nickel chromium titanium oxide (NiCr2TiO6) (space group R3) / r2SCAN meta-GGA / calculated width of the largest electronic gap close to EF: 1.894 eV / calculated energy separation between the highest filled and lowest empty states: 1.894 eV
scandium bismuth oxide (ScBi3O6) (space group P2_1/c) / DD-r²SCANH / calculated width of the largest electronic gap close to EF: 3.729 eV / calculated energy separation between the highest filled and lowest empty states: 3.729 eV
strontium lead tin telluride (SrPb2SnTe4) (space group P4/mmm) / DFT-LDA / calculated width of the largest electronic gap close to EF: 0.660 eV / calculated energy separation between the highest filled and lowest empty states: 0.660 eV
pilsenite (Bi4Te3) / r²SCAN0 (remark: doubtful) / calculated width of the largest electronic gap close to EF: 0.563 eV / calculated energy separation between the highest filled and lowest empty states: 0.563 eV
magnesium silver aluminum telluride (Mg2AgAlTe4) (space group I-42m), substitutional As on the Te site (AsTe), 1 in every 20 substituted / HSE06 hybrid DFT / calculated width of the largest electronic gap close to EF: 2.346 eV / calculated energy separation between the highest filled and lowest empty states: 0.000 eV
GaAl5PAs5 (space group Pmm2), neutral As monovacancy (VAs) (site 3 of 5), simulation box of 24 atoms / DFT-LDA / calculated width of the largest electronic gap close to EF: 0.556 eV / calculated energy separation between the highest filled and lowest empty states: 0.000 eV
B4P2AsSb (space group Cm), substitutional S on the As site (SAs), 1 in every 4 substituted / revTPSS / calculated width of the largest electronic gap close to EF: 0.219 eV / calculated energy separation between the highest filled and lowest empty states: 0.000 eV
In2Al4PSb5 (space group P1) / BEEF-vdW / calculated width of the largest electronic gap close to EF: 0.456 eV / calculated energy separation between the highest filled and lowest empty states: 0.456 eV
ordered Hg0.5Zn0.5Se0.75Te0.25 (space group P-4m2), neutral F at an interstitial site (F_i), simulation box of 32 atoms / HSE06 hybrid DFT / calculated width of the largest electronic gap close to EF: 0.369 eV / calculated energy separation between the highest filled and lowest empty states: 0.000 eV / largest on-site spin moment: 0.165 μ_B
cesium potassium cadmium phosphide (Cs2K2CdP2) (space group R-3m), neutral antisite Cs on the K sublattice (CsK), simulation box of 49 atoms / B3PW91 / calculated width of the largest electronic gap close to EF: 1.818 eV / calculated energy separation between the highest filled and lowest empty states: 1.818 eV
manganese palladium oxide (MnPdO4) (space group P2_1/c), substitutional Pt on the Pd site (PtPd), 1 in every 6 substituted / HSE12s / calculated width of the largest electronic gap close to EF: 1.487 eV / calculated energy separation between the highest filled and lowest empty states: 1.487 eV / net spin magnetic moment per cell: 0.000 μ_B / largest on-site spin moment: 2.765 μ_B
delafossite LaCuO2 (space group R-3m), substitutional Ga on the Cu site (GaCu), 1 in every 8 substituted / HSE06 hybrid DFT / calculated width of the largest electronic gap close to EF: 2.206 eV / calculated energy separation between the highest filled and lowest empty states: 2.206 eV
bixbyite indium(III) oxide (space group Ia-3), substitutional Rh on the In site (RhIn) (site 1 of 2), 1 in every 16 substituted / GW (G0W0 from r²SCAN) / calculated width of the largest electronic gap close to EF: 1.173 eV / calculated energy separation between the highest filled and lowest empty states: 1.167 eV; vs measured: undoped In2O3 (cubic, Ia-3): band gap 2.8 eV (direct)
ordered GaTe0.375Se0.625 (space group Pm), neutral interstitial Te (Te_i), simulation box of 32 atoms / rev-vdW-DF2 / calculated width of the largest electronic gap close to EF: 0.447 eV / calculated energy separation between the highest filled and lowest empty states: 0.447 eV
yttrium scandium aluminum nitride (YSc2Al3N6) (space group P-3m1) / BLYP / calculated width of the largest electronic gap close to EF: 0.211 eV / calculated energy separation between the highest filled and lowest empty states: 0.211 eV
Sr3Ga3Ge2NbO14 (space group P321), substitutional Co on the Ga site (CoGa), 1 in every 6 substituted / r²SCAN0 / calculated width of the largest electronic gap close to EF: 4.969 eV / calculated energy separation between the highest filled and lowest empty states: 4.969 eV / net spin magnetic moment per cell: 4 μ_B / largest on-site spin moment: 3.142 μ_B
ordered In0.25Ga0.25Al0.5P (space group P222_1) / r2SCAN meta-GGA / calculated width of the largest electronic gap close to EF: 1.810 eV / calculated energy separation between the highest filled and lowest empty states: 1.810 eV
barium aluminum tin hydride (BaAlSnH) (space group P3m1) / r2SCAN meta-GGA / calculated width of the largest electronic gap close to EF: 0.925 eV / calculated energy separation between the highest filled and lowest empty states: 0.925 eV
OsGa2 (space group Fddd) / rev-vdW-DF2 / calculated width of the largest electronic gap close to EF: 0.741 eV / calculated energy separation between the highest filled and lowest empty states: 0.741 eV
zinc-blende cadmium selenide (space group F-43m) / DFT-LDA / calculated width of the largest electronic gap close to EF: 0.276 eV / calculated energy separation between the highest filled and lowest empty states: 0.276 eV; vs measured: band gap 1.7 eV (sphalerite, 300 K, direct)
Ge2As2Te5 (space group P-3m1) / TPSS / calculated width of the largest electronic gap close to EF: 0.330 eV / calculated energy separation between the highest filled and lowest empty states: 0.330 eV
indium gallium phosphide (In6GaP7) (space group Imm2), substitutional Cd on the In site (CdIn) (site 3 of 3), 1 in every 12 substituted / HSE06 hybrid DFT / calculated width of the largest electronic gap close to EF: 1.263 eV / calculated energy separation between the highest filled and lowest empty states: 0.000 eV
ordered Ga0.25Al0.75As (space group R3m), neutral As monovacancy (VAs) (site 8 of 8), simulation box of 48 atoms / mTASK / calculated width of the largest electronic gap close to EF: 0.304 eV / calculated energy separation between the highest filled and lowest empty states: 0.152 eV; vs measured: undoped Ga0.25Al0.75As (alloy, F-43m): band gap 2.0 eV (300 K, indirect, Schottky barrier photoresponse)
NaBa4CuC2O10 (space group I-42m), neutral interstitial O (O_i), simulation box of 36 atoms / DD-PBE0 / calculated width of the largest electronic gap close to EF: 3.995 eV / calculated energy separation between the highest filled and lowest empty states: 3.995 eV
ilmenite-type zinc metastannate (space group R-3), substitutional Re on the Zn site (ReZn), 1 in every 8 substituted / revPBE0 (remark: doubtful) / calculated width of the largest electronic gap close to EF: 2.031 eV; vs measured: undoped ZnSnO3 (R-3): band gap 3.7 eV (powder, optical absorption)
In4Ga2P3Sb3 (space group P1) / MS-B86bl / calculated width of the largest electronic gap close to EF: 0.280 eV / calculated energy separation between the highest filled and lowest empty states: 0.280 eV
yttrium scandium indium nitride (YSc2In3N6) (space group P4mm), neutral Sc monovacancy (VSc) (site 1 of 2), simulation box of 48 atoms / DFT-LDA / calculated width of the largest electronic gap close to EF: 0.481 eV / calculated energy separation between the highest filled and lowest empty states: 0.000 eV
orthorhombic magnesium germanium nitride, substitutional Mn on the Mg site (MnMg), 1 in every 8 substituted / HSEsol / calculated width of the largest electronic gap close to EF: 3.380 eV / calculated energy separation between the highest filled and lowest empty states: 3.380 eV / net spin magnetic moment per cell: 5 μ_B / largest on-site spin moment: 4.186 μ_B; vs measured: MgGeN2 (Pna21): band gap 4.28 eV (film, optical transmittance)
strontium metatantalate (space group P4/mmm), neutral Ta monovacancy (VTa), simulation box of 36 atoms / HSE06 hybrid DFT (remark: doubtful) / calculated width of the largest electronic gap close to EF: 2.699 eV; vs measured: undoped SrTa2O6 (Pnma): band gap 4.4 eV (powder, diffuse-reflection absorption spectroscopy)
15R-ZnS (space group R3m) / HSE06 hybrid DFT / calculated width of the largest electronic gap close to EF: 3.370 eV / calculated energy separation between the highest filled and lowest empty states: 3.370 eV; vs measured: ZnS (sphalerite, F-43m): band gap 3.7 eV (0 K)
TiVO4 (space group Pca21), Cr substituting for V, 25% Cr / HSE06 hybrid DFT (remark: doubtful: the cells may differ in a second way, such as a distortion that only some of them made, so their differences needn't come from the stated change) / calculated width of the largest electronic gap close to EF: 2.281 eV / calculated energy separation between the highest filled and lowest empty states: 2.281 eV
cesium vanadium oxide (Cs2V5O13) (space group I4mm), neutral O monovacancy (v_O) (site 3 of 4), simulation box of 40 atoms / HSE12s (remark: doubtful) / calculated width of the largest electronic gap close to EF: 2.722 eV